Calculated properties

Formula & Symmetry & Functional & Volume [Å³ per atom] & measured \\
\hline
Ti2MoGa & Fm-3m & r2SCAN & 15.6 & - \\
SrC2 & P2, monoclinic & PBEsol & 16.6 & SrC2 (I4/mmm): volume = 19.09 Å³/atom (diffraction) \\
Cu3WSe5 & P-3, trigonal & r2SCAN+rVV10 & 19.8 & - \\
Y2CoSnO6 & P21/c, monoclinic & r2SCAN+U+rVV10 & 11.9 & - \\
HgInTe2 & R-3m & r2SCAN+rVV10 & 28.5 & - \\
Ag2BiGeO5 & P4/nmm, tetragonal & r2SCAN+rVV10 & 14.6 & - \\
Ti12MnC6 & R-3 & r2SCAN & 13.4 & - \\
ordered Sr0.5Ca0.5AuAs & P-6m2, hexagonal & r2SCAN+rVV10 & 23.1 & - \\